Simulation summary

crystal	space group	system	functional	largest driving force to decompose in water at pH 5 from 0.6 to 1 V [eV per atom]	largest share of its atoms other than O and H that dissolve or leave as gas at pH 5 from 0.6 to 1 V [%]	volume of the solids with oxygen that it turns into where it is least stable at pH 5 from 0.6 to 1 V, over its own	log10 of its highest solubility in mol/kg at pH 5 from 0.6 to 1 V
triclinic Pb₂(PO₄)I	P-1	pH: 5, window: concentration	a Pourbaix diagram (r²SCAN, with tabulated energies of ions and oxides)	0.04	100	0.0	-2.7